At the PET-OMAD-S (machine-learned potential) level, TiSi2-type TiGe$_{2}$ shows a V/N of 15.5 A^3/atom. In the lab, TiGe2 (Fddd) shows a volume of 15.97 Å³/atom (diffraction).

According to PET-MAD-S 1.6 (machine-learned potential), In$_{4}$AsN$_{2}$Sb in Pmm2 has a V/N of 22.5 A^3/atom.